Computed values

Ni2P2O7 (C2/m) by sX-LDA (remark: not the ground state) -> largest local magnetic moment (spin contribution) 1.850 μ_B
Ag₃PSe₄(100) slab (Pmn2₁), 11.8 Å slab by rVV10 (remark: doubtful: it includes the strain energy of another functional's geometry) -> surface energy σ 0.41 J/m2
cubic perovskite SrTiO₃, neutral point defect V_{O}, supercell size: 40 atoms, reference: pure elements by SevenNet-0+D3(BJ) (machine-learned potential) -> E_f 5.19 eV
silver thallium iodide (AgTl₂I₃) (R3̄), point defect Te_{I} (1-fold site), 1 of 18 replaced by r2SCAN -> net μ_spin per cell 1 μ_B, largest local magnetic moment (spin contribution) 0.390 μ_B
PtTa2S4Se2 (C2/m) by r2SCAN+D3(BJ) -> average distance d_avg from Ta to the 7 nearest atoms 2.536 angstrom
K₂NH₅ (Cm) by PBEsol (remark: doubtful) -> m_e* 0.94 m_e
stannite Cu₂CdGeS₄ by HSE06 -> theoretical min. direct gap 1.639 eV [measured: Cu2CdGeS4 (orthorhombic wurtzite-like, Pmn21): band gap 2.05 eV (quoted from earlier experiment)]
Zr3Nb3Au2 (R32) by r2SCAN -> formation energy -0.28 eV per atom
chromium iron antimonide (CrFeSb₄) (P2/m), (110) surface plane, 11.1 Å slab by HSE12s -> net spin moment 1.08 Bohr magnetons per atom
beryllium mercury zinc selenide (Be₂HgZnSe₄) (Cm), (010) surface plane, 3.9 Å slab by HSE06 -> electron affinity (EA) 3.19 eV
rock-salt YS (Fm-3m) by r2SCAN -> average DOS within approximately ±0.4 eV of the Fermi level 0.454 states/eV per atom
intermetallic Hf₂PdNi₃Al₂ (P3m1) by PET-OMat-S (machine-learned potential) -> lowest Γ-point phonon frequency excluding acoustic modes (imaginary reported as negative) 94.44 cm⁻¹
Hf₃ZrS₂Se₆, atomically thin sheet by LDA -> electron affinity (EA) 5.34 eV
A15 Nb3Si (Pm-3n), Sn substituting for Nb, 1 in 24 by HSE06 -> average DOS within approximately ±0.4 eV of the Fermi level 0.633 states/eV per atom
intermetallic AuCuInSn₃ (P3m1), neutral point defect V_{In} (next to 1 Au, 1 Cu and 6 Sn), supercell size: 36 atoms by r2SCAN -> mean outward relaxation of the nearest neighbours around the defect -0.095 angstrom, maximum change in position of a host atom 0.142 angstrom
wurtzite AlP(112̄0) slab, 15.4 Å slab by HSE06@PBE -> theoretical band gap 2.65 eV [measured: bulk AlP (F-43m): band gap 2.45 eV (300 K, indirect)]
GeSi₈C (Cm), neutral point defect Si_{Ge}, supercell size: 60 atoms, reference: pure elements by LDA (remark: doubtful: it includes the strain energy of another functional's geometry) -> E_f -0.03 eV
RbMgAuTe2 (Cmme) by HSE06 -> lattice parameter a 6.893 angstrom, b 15.30 angstrom, lattice parameter c 6.678 angstrom, D_calc 5.298 g/cm^3, avg. NN distance r_NN 2.895 angstrom, average distance d_avg from Mg to the 4 nearest atoms 2.830 angstrom
Ba4Hg2AsP3 (Cm) by M06-SX -> theoretical band gap 0.86 eV
weberite (Na₂MgAlF₇), neutral point defect V_{Na} (4-fold site), supercell size: 44 atoms, reference: pure elements by r2SCAN+D4 -> E_f 7.22 eV
YNiZn11 (P-1), neutral Zn vacancy (next to 10 Zn), 26-atom cell by r2SCAN+rVV10 -> average DOS within approximately ±0.4 eV of the Fermi level 0.388 states/eV per atom
tantalum niobium nitride (TaNb₃N₅) (Cm) by MS1 -> average DOS within approximately ±0.4 eV of the Fermi level 0.210 states/eV per atom
barium aluminum gallium selenide (BaAlGaSe₄) (Ama2) by PET-MAD-S 1.6 (machine-learned potential) -> polycrystalline transverse sound velocity 1.995 km/s, Debye temperature (elastic) 214.0 K
potassium barium vanadium fluoride (KBaVF₆) (P3m1), neutral point defect Vac_{F} (site 2 of 2), supercell size: 27 atoms by PBEsol -> net μ_spin per cell 7 μ_B, largest local magnetic moment (spin contribution) 1.853 μ_B